vanadium pentafluoride (VF5) (space group Cc), pressurized to 0.5 GPa
functional: r²SCAN+D3(BJ)
remark: without LO-TO splitting
highest-frequency Γ mode without LO–TO splitting: 847 cm-1

Sr2ZnAl6 (space group C2/m), on the lattice of Ca2ZnAl6
functional: HISS
DOS within ~0.2 eV of EF: 0.276 states/eV per atom

ZnBe3SeTe3 (space group Pm), +2% (100) biaxial strain
functional: PBEsol
atomic volume: 22.8 Å3/atom

Bi3Sc2Sb3S12 (space group R3)
functional: PBEsol
me*: 0.62 mₑ

PtRu5 (space group P-6m2)
functional: PBEsol
remark: without LO-TO splitting
highest-frequency Γ mode without LO–TO splitting: 270 cm-1

LaBaN (space group P4/nmm)
functional: HSE12s
atomic volume: 33.1 Å3/atom

AlBa3O4F (space group I4/mcm)
functional: HSE06
a-axis lattice constant: 7.220 angstrom
c: 11.52 angstrom
ρ_calc: 5.775 g/cm³
mean NN distance: 2.198 angstrom

ScZrRhCu (space group F-43m), at 12 GPa
functional: TM
atomic volume: 15.8 Å3/atom

lanthanum hafnate (La2Hf2O7) (space group C2/m), same cell size and shape as La2Ti2O7
functional: G0W0+BSE
real part of the complex refractive index at 589 nm with excitonic effects: 2.010

calcium telluride (CaTe) (space group P6_3/mmc)
functional: HSE06
calculated band-gap energy: 2.46 eV
measured: CaTe (Fm-3m): optical gap = 4.1 eV

W2RuPt (space group P4/mmm)
functional: PBEsol
atomic volume: 14.8 Å3/atom

Ag2Sc2S3Se (space group C2), +1% biaxial strain in the (001) plane
functional: r²SCAN+D3(BJ)-ATM+SOC
calculated band-gap energy: 1.96 eV

zinc-blende ZnS (space group F-43m), -3% uniaxial strain along [001]
functional: r2SCAN
atomic volume: 19.4 Å3/atom
measured: unstrained ZnS (F-43m): volume = 19.09 Å³/atom (diffraction)

Ga2GeSe (space group I-42d), pressurized to 8 GPa
functional: PBEsol+D3(BJ)
calculated band-gap energy: 1.04 eV

2H-CuAlO2 (space group P63/mmc)
functional: LDA
remark: without LO-TO splitting
highest-frequency Γ mode without LO–TO splitting: 863 cm-1
measured: CuAlO2 (rhombohedral delafossite, R-3m): highest zone-centre phonon = 767.2 cm⁻¹ (Raman spectroscopy)

Cs2NaTlF6 (space group Fm-3m)
functional: vdW-DF-cx
lowest zone-centre optic mode frequency (negative when imaginary): 55.73 cm-1